Computed values

formula, symmetry, case, observed, method, remark, result
SnSi2Ge3, "I-4m2, #119", (001) in-plane biaxial strain of -0.75%, -, LDA, -, volume per atom 22.8 Å3/atom
vacancy-ordered double perovskite Rb2SnCl6, Fm-3m, -, "optical gap 4.42 eV (powder, diffuse reflectance)", HSE06, -, computed Eg^dir 3.847 eV
HfZrSn3S5Se5, P3m1, -, -, PET-OMat-S+D3(BJ) (machine-learned potential), -, E_form -0.89 eV/atom
ZrHfGeN, "R3m, #160", uniaxial [0001] strain of -1.5%, -, PBEsol, -, electronic density of states near the Fermi level (within about 0.2 eV) 0.434 states/eV per atom; average electron speed at the Fermi level 5.861 10⁵ m/s; σ_uniaxial (tensile > 0) -2.096 GPa
AgCuAl2, Pmm2, +3% uniaxial strain along [001], -, MACE-MPA-0 (machine-learned potential), -, volume per atom 15.3 Å3/atom
W2MoO9, "P-3m1, #164", (11-20) in-plane biaxial strain of +1.2%, -, PET-OMat-S (machine-learned potential), -, ΔE vs. the undeformed cell 5.109 meV per atom; ⟨σ∥⟩ (tension positive) 4.551 GPa
SiC (silicon carbide), "P3m1, #156", (10-10) in-plane biaxial strain of -1.5%, "unstrained SiC (hexagonal, P63mc): density 3211 kg/m³ (298 K)", PBE, -, unit-cell edge length c 12.49 Å; volumetric mass density 3.236 g/cm3; ⟨dNN⟩ 1.880 Å; smallest first-neighbour distance of silicon 1.878 Å; longest Si bond length in the first coordination shell 1.894 Å; ε⊥ (normal to the (10-10) plane) 0.522 %
antifluorite Mg2Sn, Fm-3m, -, "electron mass 0.37 m_e (antifluorite, density-of-states)", r²SCAN, doubtful: the gap is so narrow that the bands may be inverted, effective mass of electrons 0.20 m_0
MnBN2, "P-3m1, #164", under an applied pressure of 8 GPa, -, rev-vdW-DF2, doubtful, spin polarization near EF -34.18 %; maximum site-projected spin moment 0.321 Bohr magnetons
HfGe4SiN8, "R3m, #160", (10-10) in-plane biaxial strain of +0.8%, -, r²SCAN, -, volume per atom 10.4 Å3/atom
GaSc2AlB2N6, "Cm, #8", uniaxial [100] strain of -2%, -, PBE, -, ΔE vs. the undeformed cell 2.321 meV per atom; σ_uniaxial (tensile > 0) -3.346 GPa
Bi2O2Se, I4/mmm, "-4.5% uniaxial strain along [001], other dimensions held", -, PBE+D3(BJ), -, computed energy band gap 0.24 eV
HfV, P-6m2, -, -, PBEsol, -, volume per atom 17.7 Å3/atom
SnTi2CGe2, P3m1, -, -, rev-vdW-DF2, -, electronic density of states near the Fermi level (within about 0.2 eV) 0.575 states/eV per atom
HfZrTi2Si4, "Pmmm, #47", -, -, r²SCAN, -, lattice constant a 3.759 Å; unit-cell edge length b 4.441 Å; unit-cell edge length c 7.711 Å; volumetric mass density 6.163 g/cm3; ⟨dNN⟩ 2.687 Å; smallest first-neighbour distance of hafnium 2.681 Å
HfSnS2Se2, -, "atomically thin sheet, biaxially strained in plane by +3%", -, PBEsol, -, ΔE vs. the undeformed cell 17.33 meV per atom; mean in-plane stress (σxx + σyy)/2 (negative in compression) 2.249 N/m